DFT results

Formula	Symmetry	System	Method	Remark	Result	experimental value
Cs2Pb2Cl3Br3	Pmm2	-	PET-MAD-S 1.6+D3(BJ) (machine-learned potential)	-	E_form -1.7 eV/atom	-
La2CuVO6	P4/mmm	-	PET-OMat-S (machine-learned potential)	-	volume 12 Å^3/atom	-
TiGeO4	Cmmm	-	hybrid DFT (HSE06)	-	calculated direct band gap 2.812 eV	-
Si3Ge5	Pm	-	DFT (r2SCAN)	-	volume 22 Å^3/atom	-
IrMoO5	Amm2	biaxially strained by +2.4% in the (001) plane, cell otherwise fixed	DFT (PBEsol)	-	average DOS within approximately ±0.2 eV of the Fermi level 0.314 states/eV per atom; E_strain 25.16 meV/atom; average in-plane normal stress (+ tensile, − compressive) 12.59 GPa	-
SrNiOTe	Cmcm	-	DFT (PBE)	doubtful: the average over energy may be far from the value at the Fermi level itself, and can even change the other way	average DOS within approximately ±0.2 eV of the Fermi level 0.343 states/eV per atom	-
rock-salt InN	Fm-3m	-	DFT (PBEsol)	doubtful	mean nearest-neighbour (NN) spacing 2.320 Å; mean distance between the indium site and the 6 closest atoms 2.320 Å	-
PrSbTe	P4/nmm	-	WC	-	calculated bandgap 0.0 eV	-
La2YLuO6	Pm	uniaxial strain ∥ [100]: -1.5%	DFT (PBE)	-	volume 15 Å^3/atom	-
Ta3MnGa2C	Fd-3m	-	DFT (PBE)	-	E_form -0.4 eV/atom	-
Zn2NBr	-	nanosheet, under an in-plane biaxial strain of -1%	DFT (PBE)	without LO-TO splitting	maximum zone-center phonon frequency (no LO-TO splitting) 585 cm^-1	-
AsPS3	C2/m	-	HSE06@PBE	-	calculated bandgap 1.1 eV	-
Fe4SeTe3	P4mm	uniaxial strain ∥ [100]: -4.5%	r²SCAN+rVV10	-	magnetization M 1.2 μB/atom	-
Pb4Sn3Se7	R3m	-	DFT (PBE)	doubtful: it includes the strain energy of another functional's geometry	total energy minus that of the R-3m configuration in which 43% of pairs are unlike -0.643 meV/atom	-
WVGe2	Pmm2	-	DFT-LDA	-	volume 14 Å^3/atom	-
MgZn6O7	Cm	+1% biaxial strain in the (001) plane	DFT (PBE)	-	harmonic mean of the directional hole effective masses 0.546 m_e; E_strain 0.973 meV/atom; average in-plane normal stress (+ tensile, − compressive) 1.387 GPa	-
ScGaN2	P3m1	(11-20) biaxial strain, ε = +3%	WC	-	calculated bandgap 2.0 eV	-
Al2PAs	R3m	(0001) biaxial strain, ε = -2.4%	GFN1-xTB (tight binding)	-	E_strain 12.06 meV/atom; average in-plane normal stress (+ tensile, − compressive) -3.893 GPa	-
PtCo5Al2	R-3m	-	EAM (force field)	-	shear modulus (VRH average) 53.55 GPa; Young's modulus E in the Hill approximation 146.6 GPa; C11 290.5 GPa; C12 147.0 GPa; C13 120.8 GPa; C33 317.0 GPa	-
Li2Ag	P6/mmm	-	DFT (PBE)	-	volume 16 Å^3/atom	-
RuSi	P-6m2	-	DFT (PBEsol)	-	mass per unit volume 8.203 g cm⁻³; mean nearest-neighbour (NN) spacing 2.457 Å; unit-cell parameter a 2.895 Å; unit-cell parameter c 3.602 Å; mean distance between the silicon site and the 12 closest atoms 2.676 Å	RuSi (cubic, T^4, P213): density 8.3 g/cm³
CuGe2N3	Cmc21	-	DFT (PBEsol)	-	average DOS within approximately ±0.4 eV of the Fermi level 0.047 states/eV per atom	-
Bi5SbSeTe8	-	nanosheet, under an in-plane biaxial strain of +2%	HSE06@PBE	-	calculated direct band gap 1.240 eV	-
Ge2SSe	-	nanosheet, under an in-plane biaxial strain of +2%	DFT (PBEsol)	without LO-TO splitting	maximum zone-center phonon frequency (no LO-TO splitting) 318 cm^-1	-
2H-WSe2	-	uniaxial strain ∥ [11-20]: +3%	PBE0	-	calculated direct band gap 2.543 eV	unstrained WSe2 (2H, P63/mmc): smallest direct gap 1.73 eV
ZrTiO4	Pmma	-	hybrid DFT (HSE06)	-	calculated bandgap 3.6 eV	ZrTiO4 (alloy, Pbcn): band gap 3.65 eV (diffuse reflectance at room temperature)
NdFeCuSi3	P-6m2	-	DFT (PBE)	-	spin polarization near E_F 78.59 %; largest local magnetic moment (spin contribution) 2.979 μ_B	-
MgTiN2	P63/mmc	-	revPBE	doubtful	average DOS within approximately ±0.2 eV of the Fermi level 0.091 states/eV per atom	-
Ga4Se3S	P3m1	shear strain of +1.8% between the [11-20] and [0001] directions	SevenNet-l3i5+D3(BJ) (machine-learned potential)	-	E_strain 0.144 meV/atom; shear stress σ_s 0.111 GPa	-
Sr2InVO5	Ima2	-	DFT (r2SCAN)	-	largest local magnetic moment (spin contribution) 1.830 μ_B	-
InGa2Al2P5	R3m	(11-20) biaxial strain, ε = +3%	RPBE	-	electron effective mass 0.12 m_e	-
CaTiO3	P4mm	-	DFT-LDA	-	lowest zone-center optical phonon frequency (negative if imaginary) 129.9 cm^-1; ε_∞ (isotropic average) 5.679; n_∞ (orientational average) 2.383; optical birefringence (extraordinary minus ordinary) -0.120	CaTiO3 (Pnma): electronic permittivity 6 (square of refractive index); CaTiO3 (perovskite, Pnma): size of the birefringence 0.017 (at 589 nm); CaTiO3 (perovskite, orthorhombic, Pnma): refractive index 2.3 (single crystal, at 589 nm, mean refractive index)